According to DFT (r2SCAN), MgRh₂Pb (space group No. 225) has a volume of 16.4 Å³/atom.
At the r²SCAN+U+rVV10 level, KMnCl3 (space group P63/mmc) shows a volume of 25.3 Å³/atom.
According to DFT (r2SCAN), Rb₃MgH₅ (space group No. 140) has a volume of 21.3 Å³/atom. In the lab, Rb3MgH5 (P4/ncc) shows a volume of 22.23 Å³/atom (diffraction).
At the r²SCAN+rVV10 level, Fe3VS4 (space group P63mc) shows a volume of 14.8 Å³/atom.